Simulation summary

compound, space group, case, experiment, functional, remark, result
tetragonal Li₄SrP₃, I4/mmm, -, -, the RPA on the volume (on r2SCAN's orbitals), -, RPA equilibrium volume 17.50 Å³/atom
orthorhombic TmNiGa, Pnma, -, -, DFT-r2SCAN, 4f moments left out, magnetic moment 0.00 μB/atom
tetragonal RbLiHgS₂, I-4m2, -, -, "HSE06, with r2SCAN's spin-orbit correction", -, computed energy gap of the cell's light-absorbing material 2.05 eV
triclinic Bi₇Ta₃O₁₈(001) surface, P1, -, -, DFT-r2SCAN, -, surface energy γ 0.60 J/m^2
orthorhombic HfCuSi, Pnma, -, -, DFT-r2SCAN, -, ΔEf -0.64 eV per atom
Ba8V7O22, R-3m, (0001) surface, -, DFT-r2SCAN, -, ionization potential 1.10 eV
CsNdCdTe3, Cmcm, -, "volume 38.20 Å³/atom (293 K, diffraction)", r2SCAN+rVV10, -, V/N 38.5 Å³/atom
famatinite (Cu₃SbS₄), -, -, -, derived from VASP (r2SCAN) and from the RPA on formation and cohesion (on r2SCAN's orbitals), -, formation energy difference (RPA − DFT) 0.016 eV per atom
Sr2CaAsN, Imma, -, -, DFT-HSE06, -, computed band gap 1.11 eV
Cs2SiS3, C2/m, -, -, DFT-r2SCAN, -, V/N 33.8 Å³/atom
huntite (CaMg₃(CO₃)₄), -, -, -, DFT-r2SCAN, -, G 47 GPa; Young's modulus of elasticity 124 GPa
cubic perovskite SrMnO₃, -, -, -, r2SCAN+U, -, crystal density 5.78 g/cc; E_compound − E_competing phases 40 meV per atom
orthorhombic LiPtZn₃, Cmcm, -, -, the RPA on formation and cohesion (on r2SCAN's orbitals), -, E_coh (RPA) 2.51 eV per atom; RPA formation energy -0.441 eV per atom
monoclinic NdMg₂FeO₆(001) surface, Pc, -, -, DFT-r2SCAN, may be polar, surface energy γ 1.44 J/m^2
monoclinic Ag₂SnF₇, C2/c, -, -, DFT-HSE06, -, computed band gap 0.76 eV
Sr2GeN2, Cmce, -, -, r2SCAN+rVV10, -, crystal density 4.93 g/cc; E_compound − E_competing phases 8 meV per atom; E_coh 4.37 eV per atom; density of states at the Fermi level 0.05 per eV per atom
triclinic CaI₄, P-1, -, -, r2SCAN+rVV10, -, V/N 39.8 Å³/atom
monoclinic Mg₂Ge₂As₃P, C2, -, -, DFT-r2SCAN, -, V/N 24.0 Å³/atom
rhombohedral Bi₂GeS₄, R-3m, -, -, rev-vdW-DF2, -, V/N 24.4 Å³/atom
orthorhombic NdFeO₃, -, -, -, derived from the RPA on the spins' coupling (on r2SCAN+U's orbitals), -, RPA stabilization energy of the lowest antiferro- or ferrimagnetic order over FM 191 meV per magnetic atom
FeCo7, Im-3m, -, -, DFT-r2SCAN, -, incompressibility 207 GPa
tetragonal In₄As₃Te, I-42m, -, -, r2SCAN+rVV10, -, crystal density 5.41 g/cc; E_compound − E_competing phases 108 meV per atom; E_coh 3.05 eV per atom; density of states at the Fermi level 0.30 per eV per atom
tetragonal SrCoN, P4₂/mmc, -, -, DFT-r2SCAN, not an altermagnet, current spin polarization P (maximized over direction) 0.00 %; maximum altermagnetic splitting ΔE_max 0.00 eV; average AM spin splitting 0.000 eV
K2NiF4-type Ba₂RuO₄, -, -, -, DFT-r2SCAN, -, crystal density 6.81 g/cc; E_compound − E_competing phases -8 meV per atom; E_coh 5.40 eV per atom; density of states at the Fermi level 0.29 per eV per atom
tetragonal Zr₄IrGa, P4/mcc, "species: H2, start: crystal", -, DFT-PBEsol, the crystal is unstable, negative of the reaction energy for H₂ uptake 2.09 eV per molecule
rhombohedral Y₂Hf₂N₃(01-15) surface, R-3m, -, -, DFT-r2SCAN, -, surface energy γ 1.20 J/m^2
triclinic Hf₇N₈, P-1, -, -, DFT-r2SCAN, -, G 169 GPa; Young's modulus of elasticity 414 GPa
tetragonal Nb₄FeP(301) surface, I422, -, -, DFT-r2SCAN, -, workfunction 3.75 eV
tetragonal ZrCuSiAs, P4/nmm, -, -, DFT-r2SCAN, -, crystal density 6.62 g/cc; E_compound − E_competing phases 14 meV per atom; E_coh 4.96 eV per atom; density of states at the Fermi level 0.15 per eV per atom
realgar (As₄S₄), P2₁/c, -, "formation enthalpy -36.4 kJ/mol for AsS (realgar (α), 298 K)", r2SCAN+rVV10, -, ΔEf -0.14 eV per atom
orthorhombic Ti₂VO₄, Fdd2, -, -, DFT-HSE06, -, computed band gap 1.40 eV
tetragonal ZnIn₂SnP₄, I-4, -, -, r2SCAN+rVV10, -, computed band gap 1.10 eV